Formula	Symmetry	System	Functional	Remark	Result	experimental value
tetragonal SrHfO3	I4/mcm	La_Sr defect, substituted fraction x = 1/6	rSCAN	doubtful: it includes the strain energy of another functional's geometry	ΔE_sub 1.1 eV	-
TiMo	-	(001) slab, t_film ≈ 10 Å, surface ∥ parent {211}_cubic	DFT-PBEsol	-	computed Eg 0.0 eV	-
Mo2S3Se	P-3m1	-	rev-vdW-DF2	-	computed largest gap near EF 0.549 eV; computed occupied-unoccupied gap 0.549 eV	Mo2S3Se (alloy, P63/mmc): optical gap 1.79 eV (1 layer, photoluminescence)
CdSnO3	C2/m	(001) surface, 7.2 Å film	DFT-PBE	-	ionisation energy 7.6 eV	-